DFT results

Compound; Symmetry; Case; lab value; Functional; Remark; Result
double perovskite IrCaBa2O6; -; -; -; PBE; "not the ground state; doubtful"; "electronic DOS in a window of about ±0.2 eV centered on the Fermi energy 0.180 states/eV per atom; spin polarization P close to the Fermi level 26.93 %"
monoclinic AlAuCl4; C2/m; at 2 GPa; -; GLLB-SC; -; conduction-band effective mass 0.55 m_0
monoclinic MnCl2; C2/m; +3% shear, axes [010] and [100]; -; rev-vdW-DF2; -; "mean nearest-neighbor separation 2.505 angstrom; d_min(Cl–first shell) 2.505 angstrom; longest Cl–neighbour distance in the first coordination sphere 2.539 angstrom"
W6Ir5Pt; Pmm2; at 2.5 GPa; -; PET-OMat-S (machine-learned potential); -; volume per atom 15 Å^3/atom
PtCoGeSi; P21/m; -; -; AM05; doubtful: it includes the strain energy of another functional's geometry; enthalpy of formation -0.6 eV atom⁻¹
hexagonal Zr3P2S3; P-62m; -0.5% axial strain in the [0001] direction; -; PBEsol; -; "lattice constant a 7.066 angstrom; c 3.525 angstrom; mass density 4.704 g/cc; mean nearest-neighbor separation 2.552 angstrom; d_min(Zr–first shell) 2.474 angstrom; longest Zr–neighbour distance in the first coordination sphere 2.785 angstrom"
rhombohedral TaNbC2; R-3m; -; -; PBE; -; "electronic DOS in a window of about ±0.2 eV centered on the Fermi energy 0.336 states/eV per atom; Fermi-surface average of vF 7.475 10⁵ m/s"
CoP4; Immm; at 6 GPa; -; PBE; -; volume per atom 14 Å^3/atom
monoclinic Au3Pd2Ir; C2/m; under biaxial strain of -2.4% in the (100) plane; -; PBEsol; -; volume per atom 16 Å^3/atom
WCo2; I4/mmm; -; -; PET-OMat-S (machine-learned potential); -; enthalpy of formation 0.1 eV atom⁻¹
orthorhombic NiCo2Fe3; Cmmm; -; -; PBEsol; -; magnetic moment 2.0 μ_B/atom
cubic Zn3CoEr; Pm-3m; -; -; PBE; -; volume per atom 17 Å^3/atom
rhombohedral Cd2STe; R3m; at 1.5 GPa; -; optB88-vdW; -; volume per atom 30 Å^3/atom
bcc Fe; -; -; shear modulus = 80.26 GPa (298 K), Young's modulus = 197 GPa (298 K), C11 = 234 GPa (single crystal, 300 K); PBEsol; -; "electronic DOS in a window of about ±0.2 eV centered on the Fermi energy 0.949 states/eV per atom; Fermi-surface average of vF 4.139 10⁵ m/s; spin polarization P close to the Fermi level 45.22 %; Voigt–Reuss–Hill shear modulus 102.7 GPa; aggregate Young's modulus Y (VRH) 267.6 GPa; elastic constant C11 328.8 GPa"
tetragonal NaO4I; I4_1/a; -; volume = 14.18 Å³/atom (diffraction); PW91; -; volume per atom 15 Å^3/atom
tetragonal Pd2SrAs2; I4/mmm; -; -; PBE; -; volume per atom 20 Å^3/atom
cubic AuCs; Pm-3m; -0.75% axial strain in the [111] direction; -; PBE; -; calculated minimum vertical band gap 1.709 eV
trigonal Mo2WNbS8; P3m1; under biaxial strain of +1.5% in the (0001) plane; -; PBE+D3(BJ); -; "lattice constant a 3.234 angstrom; c 23.91 angstrom; mass density 5.559 g/cc; mean nearest-neighbor separation 2.428 angstrom; d_min(S–first shell) 2.417 angstrom; longest S–neighbour distance in the first coordination sphere 2.451 angstrom"
Sr2RuSnO6; I4/m; +1.6% biaxial strain in the (001) plane; -; PBE; -; "electronic DOS in a window of about ±0.2 eV centered on the Fermi energy 0.424 states/eV per atom; spin polarization P close to the Fermi level -99.83 %; largest local magnetic moment (spin contribution) 1.403 μB"
monoclinic CSiO4; P2_1; -; -; PBEsol; -; "mass density 2.913 g/cc; mean nearest-neighbor separation 1.457 angstrom; lattice constant a 4.478 angstrom; unit-cell parameter b 4.268 angstrom; c 6.210 angstrom; conventional unit-cell parameter β 90.23 °"
orthorhombic Ta2O5; Pmm2; -; Ta2O5 (Pmmm): volume = 12.73 Å³/atom (diffraction); PET-OMat-S (machine-learned potential); -; volume per atom 13 Å^3/atom
hexagonal Sn; P6_3/mmc; -; -; vdW-DF-C09; doubtful; electronic DOS in a window of about ±0.2 eV centered on the Fermi energy 0.043 states/eV per atom
trigonal CoSi2; P-3m1; lattice parameters set to CoGe2 values; -; PBE; -; "electronic DOS in a window of about ±0.2 eV centered on the Fermi energy 0.703 states/eV per atom; spin polarization P close to the Fermi level -19.00 %; largest local magnetic moment (spin contribution) 0.375 μB"
Mg3Zn5Se8; Pm; -; -; r2SCAN; -; conduction-band effective mass 0.16 m_0
orthorhombic Ni3Co3Fe2; Pmmm; +4.5% biaxial strain in (001), no Poisson relaxation; -; MEAM (force field); -; "elastic strain energy 55.18 meV atom⁻¹; average in-plane stress (σxx + σyy)/2 (tensile > 0) 15.61 GPa"
hexagonal WN2; P-6m2; -1% axial strain in the [1-100] direction; unstrained WN2 (R-3m): volume = 13.18 Å³/atom (diffraction); optB88-vdW; -; volume per atom 10 Å^3/atom
AlBN2; P-3m1; at 3 GPa; -; PBE+D3(BJ); -; relative volume change -8.497 %
rhombohedral PtTe; R-3m; -; -; PBEsol; -; enthalpy of formation -0.3 eV atom⁻¹
tetragonal Al3TaTi2; P4/mmm; -; -; SevenNet-l3i5 (machine-learned potential); -; elastic constant C44 48.97 GPa
tetragonal TiHf3O8; P-4m2; -; -; r2SCAN+rVV10; -; calculated minimum vertical band gap 2.651 eV
tetragonal ZnCd2Pt; P4/mmm; -1% axial strain in the [001] direction; -; PBEsol; doubtful; "elastic strain energy 0.234 meV atom⁻¹; uniaxial tensile stress (negative in compression) -0.297 GPa"
Hg4MgSeTe4; I-4; -; -; PBEsol; -; volume per atom 32 Å^3/atom